formula	symmetry	case	functional	remark	result	expt.
TaNbC2	R-3m	-	PBE	-	density of states within about 0.4 eV of the Fermi level 0.334 states/eV per atom	-
cubic Laves phase Al2Ca	-	gallium-for-aluminum substitution (GaAl), substitution level 1/16	RPBE+D3	-	substitution energy -0.23 eV	-
PbSiGe18	#6	-	PBEsol	-	volume 23.5 Å³/atom	-
Sb2Te3	#62	isolated sheet, number of layers: 2	PBE+D3(BJ)	-	ionization energy 4.57 eV	-
zincblende InP	#216	(110) facet, 14.5 Å thin film	PBEsol	-	ionization energy 5.18 eV	ionisation energy 5.85 eV ((110) face, photoemission)
diamond cubic Si	-	-	PBE	-	volume 20.4 Å³/atom	volume 20.02 Å³/atom (300 K, diffraction)
Al2ZnSe2Te2	#5	silicon-for-aluminum substitution (SiAl) (site 1 of 2), doped with 10% silicon	PBEsol	doubtful: the moment doesn't fit the electron count, so bands are partly filled on this k-mesh	net spin moment of the cell 0.759 μB; largest spin moment on one atom 0.120 μB	-
MoWN2	#156	(11-20) facet, 5.8 Å thin film	LDA	-	mean distance to the nearest neighbour 1.934 Å; distance between the film's outermost nuclei 4.581 Å; shortest distance between two atoms 1.897 Å	-
rammelsbergite (NiAs2)	-	(001) facet, 5.4 Å thin film	PBEsol	-	surface energy 1.30 J/m2	-
FeNi	#12	(100) facet, 12.4 Å thin film	r²SCAN	-	work function 4.86 eV	-
MoSeS	#12	isolated sheet, 1L	LDA	-	electron affinity 4.31 eV	-
GeSi2C2Sn	#8	(010) facet, 3.5 Å thin film	PBEsol	-	ionization energy 4.95 eV	-